DFT results

AgCuSn (I4/mmm, tetragonal); PBEsol (remark: doubtful: it includes the strain energy of another functional's geometry); enthalpy of formation: 0.0 eV atom⁻¹
TaMoS$_{3}$Se (P3m1, trigonal); PBE+D3(BJ) (remark: doubtful); D(E) averaged from about 0.4 eV below to about 0.4 eV above E$_{F}$: 0.353 states/eV per atom
RhTaO$_{4}$ (I4$_{1}$md, tetragonal); PBEsol (remark: doubtful); conduction-band effective mass: 2.97 mₑ
Cd3SSe2 (I-4m2), neutral Cd vacancy (next to 4 Se), 30-atom cell; r2SCAN; average outward displacement of the defect's nearest neighbors: -0.209 Å; maximum host-atom displacement: 0.215 Å
SnSi$_{13}$ (R3, rhombohedral), neutral vacancy on the silicon sublattice (site 1 of 5), 42-atom supercell, Si-rich conditions; PBEsol (remark: doubtful); defect formation enthalpy ΔH$_{f}$: 2.7 eV
cubic cadmium(II) telluride; rev-vdW-DF2; calculated widest band gap in the vicinity of the Fermi level: 0.497 eV; calculated HOMO-LUMO energy gap ΔE$_{HL}$: 0.497 eV [experiment: band gap 1.5 eV (sphalerite, at Γ)]
Ti$_{3}$NbCN$_{3}$ (Cm, monoclinic), (010)-oriented surface, 6.0 Å slab; WC (remark: doubtful: it includes the strain energy of another functional's geometry); surface energy: 3.2 J m⁻²
Co (cobalt metal) (Fd$\bar{3}$m, cubic), (001)-oriented surface, 6.0 Å slab; PBE; E$_{vac}$ − E$_{F}$: 4.3 eV [experiment: Co (P63/mmc): work function 4.97 eV (photoelectric)]
PtIn2 (Fm-3m), (111) surface, 14.7 Å film; PBEsol; surface energy: 0.9 J m⁻²
LiFeO$_{2}$ (lithium iron dioxide) (I4$_{1}$/amd, tetragonal), (001)-oriented surface, 6.1 Å slab; rigid-ion Morse (force field); surface energy: 2.2 J m⁻²
Heusler TiCo$_{2}$Sn (Fm$\bar{3}$m, cubic); PW91; D(E) averaged from about 0.4 eV below to about 0.4 eV above E$_{F}$: 0.469 states/eV per atom; largest single-site spin moment (m$_{max}$): 1.017 μB [experiment: ordered moment 1.03 μB (for Co, Moment per Co)]
Zr$_{2}$TaRuO$_{8}$ (Imm2, orthorhombic); SCAN (remark: doubtful: it includes the strain energy of another functional's geometry); enthalpy of formation: -3.0 eV atom⁻¹
zinc-blende indium(III) nitride, (110)-oriented surface, 7.1 Å slab; revTPSS; calculated lowest direct bandgap: 0.651 eV [experiment: bulk InN (zincblende, F-43m): band gap 0.61 eV (direct)]
MgZn$_{2}$CdO$_{4}$ (Pm, monoclinic); r2SCAN; average bond length from Zn to its 4 closest atoms: 1.991 Å; average bond length from Cd to its 4 closest atoms: 2.177 Å
Si$_{2}$N$_{2}$O (disilicon dinitride oxide) (Cmc2$_{1}$, orthorhombic); HSE06@PBE; calculated band gap E$_{g}$: 6.6 eV
Ni$_{2}$GaBi (Pmn2$_{1}$, orthorhombic), (100)-oriented surface, 6.1 Å slab; vdW-DF-C09; E$_{vac}$ − E$_{F}$: 4.3 eV
Bi$_{3}$SbTe$_{6}$ (Cm, monoclinic), two-dimensional crystal, layer count 2; LDA; valence band maximum below the vacuum level: 5.1 eV
Pt$_{2}$GeSi (Pmc2$_{1}$, orthorhombic), (010)-oriented surface, 6.1 Å slab; LDA; D(E) averaged from about 0.2 eV below to about 0.2 eV above E$_{F}$: 0.553 states/eV per atom
Sc2LaAlO6 (R3), Cd substituting for Al, 1 in 4; WC (remark: doubtful: it includes the strain energy of another functional's geometry); ΔE$_{sub}$: 5.7 eV
TiMoSe$_{4}$ (P$\bar{6}$m2, hexagonal); LDA; calculated band gap E$_{g}$: 0.0 eV
MgHgS$_{2}$ (R3m, rhombohedral); PBEsol+D3(BJ); V/N: 24 A^3/atom
Sb$_{8}$Se$_{5}$S$_{7}$ (Pm, monoclinic); r²SCAN+D3(BJ); direction-averaged hole mass m$_{h}$ (harmonic mean): 0.673 mₑ
Mg$_{3}$ZnO$_{4}$ (Pm$\bar{3}$m, cubic), neutral vacancy on the zinc sublattice, 32-atom supercell, elemental reference states; PET-OMat-S (machine-learned potential); defect formation enthalpy ΔH$_{f}$: 3.7 eV
rock-salt AgCl (Fm-3m); PBE; average ε$_{∞}$: 4.987; mean long-wavelength refractive index: 2.233; optical birefringence (extraordinary minus ordinary): 0.000 [experiment: electronic permittivity 3.97, refractive index 2.0105 (at 1500 nm, 297 K)]
Al$_{4}$AsSb$_{2}$P (Pm, monoclinic); r2SCAN; unit-cell edge length a: 7.190 Å; unit-cell parameter b: 4.155 Å; c-axis lattice parameter: 7.218 Å
TiNbCu2 (P4mm), (110) surface, 8.8 Å film; r2SCAN; E$_{vac}$ − E$_{F}$: 4.4 eV
ZrOs$_{2}$ (P6$_{3}$/mmc, hexagonal), (10$\bar{1}$0)-oriented surface, 13.4 Å slab; MACE-MPA-0 (machine-learned potential); surface energy: 2.4 J m⁻²
Nb$_{2}$Br$_{5}$Cl$_{3}$ (Cm, monoclinic); PBE+D3(BJ); average bond length from Nb to its 6 closest atoms: 2.505 Å
Al$_{2}$TeSe (R3m, rhombohedral), two-dimensional crystal, 1-layer-thick film; LDA (remark: doubtful); electron affinity: 3.9 eV
Sc$_{2}$F$_{3}$Br$_{3}$, two-dimensional crystal; r²SCAN+rVV10 (remark: doubtful); electron affinity: 3.0 eV
Mg$_{2}$H$_{2}$O$_{3}$ (P$\bar{3}$m1, trigonal); r²SCAN+D3(BJ); unit-cell edge length a: 3.034 Å; c-axis lattice parameter: 7.216 Å
Ba (barium metal) (Im$\bar{3}$m, cubic); PBE; D(E) averaged from about 0.4 eV below to about 0.4 eV above E$_{F}$: 1.493 states/eV per atom; G$_{VRH}$: 5.71 GPa; Hill-averaged Young's modulus: 14.09 GPa; elastic constant C$_{11}$: 11.85 GPa; elastic constant C$_{12}$: 7.27 GPa; elastic constant C$_{44}$: 10.35 GPa [experiment: shear modulus 4.8 GPa (bcc (A2), 298 K), Young's modulus 13 GPa (bcc), C11 12.6 GPa (single crystal), C12 8 GPa (single crystal), C44 9.5 GPa (300 K, inelastic neutron scattering)]